Ru₂CuAl intermetallic (No. 47) | r2SCAN meta-GGA | crystal density 9.370 g/cm^3 | average nearest-neighbor distance 2.562 Å | unit cell dimension a 2.966 Å | cell length b 2.969 Å | unit cell dimension c 5.890 Å | mean distance d_avg of the 12 nearest atoms from the Ru site 2.694 Å
PbK₂GeBr₆ (No. 146) | r2SCAN meta-GGA | directional harmonic mean hole mass ⟨1/m_h*⟩⁻¹ 0.301 m_e
strontium copper oxide SrCu₃O₄ (No. 123) | DFT (PBEsol) | DOS within ~0.4 eV of E_F 0.338 states/eV per atom | near-E_F spin polarization 16.59 % | Hill shear modulus 40.21 GPa | isotropic Young's modulus in the Voigt–Reuss–Hill (VRH) scheme 105.6 GPa | second-order elastic constant C11 308.2 GPa | second-order elastic constant C12 146.1 GPa
vanadium iron cobalt germanide VFeCoGe (No. 216), keeping the VFeCoSi lattice | r²SCAN-L | DOS within ~0.2 eV of E_F 0.388 states/eV per atom | ⟨v_F⟩ 2.051 10⁵ m/s | near-E_F spin polarization 91.04 % | largest single-site spin moment (m_max) 1.068 μ_B
Mg₃Te₂S (No. 9) | DFT (PBEsol) | electron band mass 0.19 m_e
ZnAgAsO4 (Cmcm) | HSE06 hybrid DFT | lowest optical phonon frequency at Γ (imaginary shown as negative) -62.61 cm-1
Sn3Si2Ge2C3 (Cm) | AM05 | V/N 17 Å³ per atom
BaSrNi2O6 (Fm-3m) | TM | theoretical E_g 0.0 eV
In3Al2N2P3 (R3m), -1.2% uniaxial strain along [1-100] | PET-OMAD-S (machine-learned potential) | strain energy 0.870 meV per atom | uniaxial stress (tension positive) -1.226 GPa
Ni₂AuGa intermetallic (No. 123) | DFT (PBEsol) | Θ_D (elastic) 352.5 K
AlGa₄N₄As (No. 119), at p = 20 GPa | HSE06 hybrid DFT | V/N 12 Å³ per atom
Hf2GeN (P63/mmc) | r2SCAN meta-GGA | unit cell dimension a 3.241 Å | unit cell dimension c 13.35 Å | crystal density 12.13 g/cm^3 | average nearest-neighbor distance 2.388 Å
potassium tin magnesium telluride K₂SnMg₂Te₄ (No. 12) | HSE06 hybrid DFT | theoretical E_g 1.6 eV
ZrNiP (P-6m2) | DFT-LDA | V/N 14 Å³ per atom
potassium indium oxide KInO₂ (No. 166) | SevenNet-l3i5 (machine-learned potential) (remark: without LO-TO splitting) | maximum zone-center phonon frequency (no LO-TO splitting) 449 cm-1
β-lutetium disilicate | HSE06 hybrid DFT | theoretical E_g 6.5 eV [experiment: optical gap = 7.15 eV (10 K, exciton peak in synchrotron VUV luminescence excitation)]
MgYSn₂ intermetallic (No. 123) | MACE-MPA-0 (machine-learned potential) | lowest optical phonon frequency at Γ (imaginary shown as negative) 76.26 cm-1
Ba₂CaAu intermetallic (No. 123) | r²SCAN+SOC | formation energy from the elements -0.4 eV per atom
Ga2AsSb (P3m1), +1.2% uniaxial strain along [11-20] | HISS | V/N 25 Å³ per atom
Cd4SnSe5 (I4/mmm), +2% uniaxial strain along [110] | HISS | V/N 24 Å³ per atom
Hg₃BeS₂Se₂ (No. 42), (001) in-plane biaxial strain of -1% | r2SCAN meta-GGA | lowest optical phonon frequency at Γ (imaginary shown as negative) 20.12 cm-1
bismuth(III) bromide (No. 12), (001) in-plane biaxial strain of +0.5% | r²SCAN+rVV10 | unit cell dimension a 7.168 Å | cell length b 12.41 Å | unit cell dimension c 6.811 Å | crystal density 5.244 g/cm^3 | average nearest-neighbor distance 2.875 Å | minimum first-shell coordination distance d_min of Bi 2.873 Å [experiment: unstrained BiBr3 (P21/c): density = 5720 kg/m³ (298 K)]
Zn₃BeS₂TeSe (No. 38) | DFT (PBEsol) | formation energy from the elements -0.7 eV per atom
SnPbSeTe (No. 160) | DFT (PBEsol) (remark: without LO-TO splitting) | maximum zone-center phonon frequency (no LO-TO splitting) 122 cm-1